Simulation summary

Within MS-B86bl, Nb₂SeS (Cm) (under biaxial strain of +2% in the (001) plane) is found to have a density of electronic states g(E) within roughly 0.4 eV on either side of the Fermi level of 0.663 states/eV per atom. Within r²SCAN, GaFe₂C (P-6m2) (under biaxial strain of -3% in the (10-10) plane) is found to have a density of electronic states g(E) within roughly 0.4 eV on either side of the Fermi level of 0.475 states/eV per atom, a highest spin moment of any atom of 1.559 μB, an E_strain of 22.54 meV/atom and a mean in-plane stress (negative in compression) of -11.78 GPa. Zr3Ni4Ge4 (Immm) was studied in r²SCAN, where its density of electronic states g(E) within roughly 0.4 eV on either side of the Fermi level equals 0.404 states/eV per atom. high-temperature trivanadium pentoxide (pressurized to 7.5 GPa) was studied in r²SCAN, where its density of electronic states g(E) within roughly 0.4 eV on either side of the Fermi level equals 0.483 states/eV per atom, its DOS spin polarization near E_F equals 99.82 % and its highest spin moment of any atom equals 1.726 μB. In the lab, V3O5 (P2/c) at ambient pressure shows an ordered moment of 0.67 μB (for V, 1.5 K, neutron powder diffraction). Within WC, MoWPt4Si6 (Pm) is found to have a density of electronic states g(E) within roughly 0.4 eV on either side of the Fermi level of 0.217 states/eV per atom. WTa₂N₃ (P3) (under biaxial strain of -4.5% in the (0001) plane, other dimensions fixed) was studied in r²SCAN, where its density of electronic states g(E) within roughly 0.4 eV on either side of the Fermi level equals 0.358 states/eV per atom, its E_strain equals 123.2 meV/atom and its mean in-plane stress (negative in compression) equals -42.41 GPa. Si₅C (P2/m) (under biaxial strain of -2.25% in the (001) plane) was studied in GFN1-xTB (tight binding), where its density of electronic states g(E) within roughly 0.4 eV on either side of the Fermi level equals 0.173 states/eV per atom, its E_strain equals 12.48 meV/atom and its mean in-plane stress (negative in compression) equals -4.998 GPa. Within HSE, Ni₅Cu₅Co₂ (C2/m) (under biaxial strain of -0.75% in the (001) plane) (remark: doubtful: the average over energy may be far from the value at the Fermi level itself, and can even change the other way) is found to have a density of electronic states g(E) within roughly 0.4 eV on either side of the Fermi level of 0.264 states/eV per atom. PdMn₃Nb₂ (P6₃/mmc) was studied in HISS (remark: doubtful: it relaxed to a cell whose proportions differ from the given one's by over 8%), where its density of electronic states g(E) within roughly 0.4 eV on either side of the Fermi level equals 0.534 states/eV per atom. RuMnCaSi₂ (I-4m2) (spiral order, spins rotating in 120° steps) was studied in r²SCAN, where its density of electronic states g(E) within roughly 0.4 eV on either side of the Fermi level equals 0.530 states/eV per atom and its highest spin moment of any atom equals 3.022 μB. Within r²SCAN, Ga₁₃C₂ (R-3m) is found to have a density of electronic states g(E) within roughly 0.4 eV on either side of the Fermi level of 0.287 states/eV per atom. Within HSE, Sn₃CoAgAu₇ (Imm2) (remark: doubtful) is found to have a density of electronic states g(E) within roughly 0.4 eV on either side of the Fermi level of 0.274 states/eV per atom and a DOS spin polarization near E_F of -9.21 %. Within TM, Ru₄YSi₆ (I-42m) is found to have a density of electronic states g(E) within roughly 0.4 eV on either side of the Fermi level of 0.376 states/eV per atom. Within BEEF-vdW, CoMn₃ (P-4m2) is found to have a density of electronic states g(E) within roughly 0.4 eV on either side of the Fermi level of 1.170 states/eV per atom and a highest spin moment of any atom of 1.243 μB. Within GGA-PBEsol, Cu₄Co (P4₂/m) (in the PdCu₄ lattice) is found to have a density of electronic states g(E) within roughly 0.4 eV on either side of the Fermi level of 0.770 states/eV per atom, a DOS spin polarization near E_F of -57.75 % and a highest spin moment of any atom of 1.482 μB. WUB₄ (Cmmm) was studied in DFT-LDA (remark: doubtful: the average over energy may be far from the value at the Fermi level itself, and can even change the other way), where its density of electronic states g(E) within roughly 0.4 eV on either side of the Fermi level equals 0.825 states/eV per atom.